Calculated properties

When a randomly mixed alloy of Sc$_{x}$Hf$_{1-x}$Al$_{3}$ (x = 0.25) (space group Pm$\bar{3}$m, No. 221) is calculated with DFT-r2SCAN, the mean nearest neighbour distances (Sc–Al) is 2.88 Å and the mean nearest neighbour distances (Hf–Al) is 2.88 Å.

When a (001)-oriented surface of VCoSi (space group Pnma, No. 62) (terminated by V over Si) is calculated with DFT-r2SCAN, the tensile surface stress averaged over directions is 0.1 N/m.

When the Mg$_{\mathrm{Ga}}$ defect in CuCdGaS$_{3}$ (space group Cm, No. 8) (in the growth regime where the defect forms most readily) is calculated with r2SCAN with HSE06 band edges, the formation energy with Fermi level in mid gap is 0.14 eV.

When a (011)-oriented surface of Pb(AsF$_{6}$)F (space group P$\bar{1}$, No. 2) (terminated by PbF over F) is calculated with r2SCAN+rVV10, the surface energy is 0.34 J/m².

When the (100) surface of cotunnite-type CaH2 (space group Pnma) (ending in H over H and Ca, from the bulk band edges) is calculated with DFT-r2SCAN, the electron affinity is 2.07 eV.

When the Cd$_{\mathrm{i}}$ defect in ordered Mg$_{0.5}$Cd$_{0.5}$O (space group R$\bar{3}$m, No. 166) is calculated with DD-RSH-CAM (remark: further charges may be stable), the transition level above valence band (+2/0) is 3.28 eV and the transition level below conduction band (+2/0) is 0.76 eV.

Measurements on GeS2 (Fdd2) find a volume of 24.82 Å³/atom (diffraction). We ran r2SCAN+rVV10 on orthorhombic GeS2 (space group Fdd2) and found that its volume is 25.3 Å³ per atom.

When a (10$\bar{1}$7)-oriented surface of smithsonite (zinc carbonate) (space group R$\bar{3}$c, No. 167) (terminated by half a plane of ZnO$_{2}$ over CO and ZnO$_{2}$, from the bulk band edges) is calculated with DFT-r2SCAN, the electron affinity is 2.89 eV.